Calculated properties

At the r2SCAN level, the (100) surface of Mg7Sn (space group I4/mmm) (6.7-Å-thick slab) shows a work function of 3.69 eV.

According to LDA, a film, in (001) orientation, of NiAu2Zn2 (≈11-Å-thick layer with the outermost Zn substituted by Li, indices in the ordered crystal's lattice basis) has a work function of 3.22 eV.

According to r2SCAN+SOC, the (010) surface of Hf2Ti3Ge4 (space group P21/c) (6.8-Å-thick slab) has a work function of 3.40 eV.

According to SOGGA, the (101) surface of ScCr2Ga4 (space group I4/mmm) (11.8-Å-thick slab) (remark: doubtful) has a work function of 4.63 eV.

According to rVV10, a 2D sheet of Ta3Te2 (space group I4/mmm) (1L) (remark: doubtful) has a work function of 3.81 eV.

According to TM, the (010) surface of FeN2 (space group Pnnm) (6.8 Å film) has a work function of 4.02 eV.

According to HSE06, a film, in (10-10) orientation, of Y4PdZn2Al (roughly 7 Å in thickness, corresponding to a {211} face of the cubic parent) has a work function of 3.24 eV.

According to r2SCAN, the (101) surface of Ir2PdGa3 (space group P4/mmm) (8.4-Å-thick slab) has a work function of 4.34 eV.

According to WC, a (110) film of CrMnAl2 (about 10 Å thick, with In for the outermost Al) (remark: doubtful) has a work function of 3.78 eV.

According to r2SCAN+SOC, the (100) surface of Zr6MoAg (space group C2/m) (11.6 Å film) has a work function of 3.87 eV.

According to r2SCAN+D3(BJ), the (100) surface of YB (space group Cmcm) (5.3-Å-thick slab) has a work function of 3.69 eV.

At the vdW-DF level, the (110) surface of Pd2B (space group Pnnm) (6.9-Å-thick slab) shows a work function of 4.29 eV.

According to r2SCAN, the (110) surface of Ba2Ir3O8 (space group C2/m) (5.6-Å-thick slab) has a work function of 3.22 eV.

At the r2SCAN level, the (100) surface of Ba3Al2Sn2 (space group Immm) (4.6-Å-thick slab) shows a work function of 2.41 eV.

At the HSE06 level, the (110) surface of RhCu4Zn5 (space group P4/mmm) (4.2 Å film) shows a work function of 4.46 eV.

Experimentally, Ti (hcp, P63/mmc) has a work function of 4.33 eV. At the r2SCAN+rVV10 level, the (10-11) surface of omega-phase Ti (15.9-Å-thick slab) shows a work function of 4.11 eV.

At the PBEsol level, a film, in (100) orientation, of Ir2CoZn (thickness ≈ 9 Å) (remark: doubtful) shows a work function of 5.18 eV.

At the optPBE-vdW level, the (11-20) surface of ZrAuGa (space group P63mc) (6.5-Å-thick slab) shows a work function of 4.67 eV.

At the r2SCAN level, the (100) surface of MnCr2TaO8 (space group Cmmm) (9.5-Å-thick slab) (remark: not the ground state) shows a work function of 5.89 eV.

At the r2SCAN+SOC level, the (010) surface of IrCu (space group C2/m) (8.0-Å-thick slab) shows a work function of 4.68 eV.

At the HSE06 level, a film, in (101) orientation, of Y5RuAg4 (approximately 10 Å thick, indexed in the unit cell of the ordered structure) shows a work function of 3.43 eV.

At the HSE06 level, the (110) surface of Zr4Zn3Al (space group P4/mmm) (8.6-Å-thick slab) shows a work function of 3.85 eV.

At the HSE06 level, the (010) surface of BaAg5Ga2 (space group Immm) (3.8-Å-thick slab) shows a work function of 3.71 eV.

At the HISS level, the (100) surface of La2Rh2Pd (space group P4/mbm) (7.4-Å-thick slab) shows a work function of 2.58 eV.

In experiments on the (001) surface of TaC (Fm-3m), the work function is 4.3 eV ((001) face, experiment quoted from Aizawa). At the rev-vdW-DF2 level, the (001) surface of rock-salt TaC (4.4-Å-thick slab) shows a work function of 3.63 eV.

According to PBEsol, the (10-10) surface of FePt5 (space group P-62m) (12.4 Å film) has a work function of 5.34 eV.

According to HSE06, the (111) surface of AuCu3-type UIr3 (9.2-Å-thick slab) has a work function of 4.22 eV.

At the r2SCAN level, a film, in (100) orientation, of Ta2Al3 (thickness ~9 Å, Cu replacing the outermost Al atoms) shows a work function of 4.11 eV.

At the PBEsol level, the (010) surface of SrAuIn (space group Pnma) (4.7-Å-thick slab) shows a work function of 3.05 eV.

According to PBEsol, the (100) surface of Fe3Pt4Ni2 (space group C2/m) (11.8-Å-thick slab) has a work function of 4.71 eV.

At the PBEsol level, a film, in (010) orientation, of Zr2PtGe (≈8-Å-thick layer with the outermost Pt substituted by Ag, indices in the ordered crystal's lattice basis) shows a work function of 3.80 eV.

At the N12 level, the (11-20) surface of Nb3MoAl2C2 (space group P3m1) (7.7-Å-thick slab) shows a work function of 3.41 eV.